Computed values

| crystal | system | observed | method | remark | highest zone-center phonon frequency [cm-1] |
|---|---|---|---|---|---|
| 3R-niobium disulfide | +4.5% [112̄0]/[0001] shear strain | unstrained NbS2 (3-layer polytype, R3m): highest zone-centre phonon 450 cm⁻¹ (Raman spectroscopy) | GFN1-xTB (tight binding) | doubtful: it relaxed to a cell whose proportions differ from the given one's by over 8%; without LO-TO splitting | 343 |